Simulation summary

Y8RuAl3 (P63mc); r2SCAN; states at the Fermi level 0.80 per eV per atom
C3H6N4O3 (C2/c); r2SCAN+rVV10; electron density of states mass 6.0 m_e; effective density of conduction states at 300 K 3.7e+20 per cm³; distance to the next conduction band 0.00 eV; hole mass 13 m_e; hole density of states mass 11 m_e; effective density of valence states at 300 K 8.9e+20 per cm³
LaScTe3 (Pnma); r2SCAN+rVV10; mean Bader charge (La) 1.74 e; mean Bader charge (Sc) 1.69 e; mean Bader charge (Te) -1.14 e
NaInCr4S8 (F-43m); r2SCAN shifted to the HSE06 gap; refractive index at long wavelengths 2.73; electronic permittivity 7.45; refractive index at 589 nm 3.28; onset of direct absorption at 1 per μm 2.10 eV; calculated onset above band gap 0.36 eV; onset of direct absorption at 10 per μm 2.38 eV
Rb2GeSe3 (P-1); r2SCAN+rVV10; volume 33.5 Å³/atom; vs lab value: Rb2GeSe3 (C2/m): volume = 33.99 Å³/atom (diffraction)
LaTiN2 (P4/nmm); HSE06; calculated band gap 0.00 eV
Ba3Sr2 (P21/m); r2SCAN; electrons per atom (filled shells, Ba 5p) 6.0; band centre from the Fermi level (filled shells, Ba 5p) -14.66 eV
CuMg2Ta2O8 (C2/c); r2SCAN+U; nearest neighbours (Ta–O) 1.84 Å; nearest neighbours (Cu–O) 1.92 Å; nearest neighbours (Mg–O) 1.98 Å